Calculated properties

crystal & space group & case & experiment & theory & average volume per atom [A^3/atom] \\
\hline
MoNbTiSi$_{6}$ & P2, No. 3 & under biaxial strain of +1.5% in the (001) plane & - & MACE-MPA-0 (machine-learned potential) & 14.4 \\
ordered PtSi$_{0.25}$Ge$_{0.75}$ & Pm, No. 6 & under biaxial strain of -0.5% in the (100) plane & - & PET-MAD-S 1.6 (machine-learned potential) & 16.1 \\
cubic InN & - & under biaxial strain of +3% in the (111) plane & unstrained InN (P63mc): volume 15.39 Å³/atom (diffraction) & GFN1-xTB (tight binding) & 18.0 \\
Al$_{4}$CuPt & P4/mmm, No. 123 & at 4 GPa & - & PET-MAD-S 1.6 (machine-learned potential) & 16.1 \\
Hg$_{6}$S$_{2}$Se$_{3}$Te & P3m1, No. 156 & under biaxial strain of -2% in the (0001) plane & - & Stillinger-Weber (force field) & 27.3 \\
ordered Sn$_{0.5}$Ge$_{0.5}$O$_{2}$ & Pmn2$_{1}$, No. 31 & uniaxial strain ε = +1.5% along [100] & - & DFT (PBEsol) & 10.8 \\
NaScAl$_4$ & Pm & - & - & DFT (PBEsol) & 19.1 \\
FeOCl & P2/c, No. 13 & uniaxial strain ε = -0.5% along [100] & unstrained FeOCl (Pmmn): volume 16.47 Å³/atom (diffraction) & rev-vdW-DF2 & 15.9 \\
Co$_{11}$Ta$_{5}$ & P4mm, No. 99 & - & - & DFT (PBEsol) & 12.2 \\
PtSi & F$\bar{4}$3m, No. 216 & - & PtSi (Pnma): volume 14.95 Å³/atom (diffraction) & AM05 & 19.4 \\
In4PAs2Sb & P3m1 & - & - & MACE-MPA-0+D3(BJ) (machine-learned potential) & 29.4 \\
AlB$_{5}$N$_{6}$ & P$\bar{6}$2m, No. 189 & uniaxial strain ε = -1.5% along [1$\bar{1}$00] & - & GFN1-xTB (tight binding) & 10.2 \\